Calculated properties

[r2SCAN] CuNb2PS2 in P63mc: atomic volume = 16.2 Å³ per atom
[r2SCAN] F7Nb3 in P-6: atomic volume = 15.0 Å³ per atom
[HSE06+D3] Al2Cu2S3Se in Pm: atomic volume = 18.6 Å³ per atom
[r2SCAN] BPt3Tc in P3m1: atomic volume = 13.4 Å³ per atom
[r2SCAN] lithium bismuthate (LiBiO3) in C2/m: atomic volume = 12.8 Å³ per atom
[r2SCAN] Al5GaGeMn3 in Cmcm: atomic volume = 14.9 Å³ per atom
[r2SCAN+rVV10] YScPd2 in Fm-3m: atomic volume = 19.4 Å³ per atom
[r2SCAN] CoGeLa2 in Pmmn: atomic volume = 26.2 Å³ per atom
[r2SCAN] LaCu2Ge2 in I4/mmm: atomic volume = 18.1 Å³ per atom
[r2SCAN] Th2Ni2B3C2 in Cmcm: atomic volume = 12.5 Å³ per atom
[r2SCAN+rVV10] K2PtF6 in Pnma: atomic volume = 15.9 Å³ per atom; vs experiment: K2PtF6 (P-3m1): volume = 14.81 Å³/atom (diffraction)
[PBE] CeLu3N4 in Pm-3m: atomic volume = 14.2 Å³ per atom